Computed values

Task: estimate the GGA-PBEsol result for zinc aluminate spinel (Fd-3m) (at 6 GPa) (remark: without LO-TO splitting).
Answer: highest optical phonon frequency at Γ 785 cm-1
Measurements on ZnAl2O4 (Fd-3m) at ambient pressure find a highest zone-centre phonon of 758 cm⁻¹ (single crystal, Raman).

Q: What does GGA-PBEsol give for MoNi (Pm-3m) (remark: without LO-TO splitting)?
A: The highest optical phonon frequency at Γ is 56 cm-1.

Task: estimate the DFT-LDA result for SnNi2Ag (Fm-3m) (remark: without LO-TO splitting).
Answer: highest optical phonon frequency at Γ 216 cm-1

Q: What does PET-OMAD-S (machine-learned potential) give for GaRhLi2 (F-43m) (remark: without LO-TO splitting)?
A: The highest optical phonon frequency at Γ is 431 cm-1.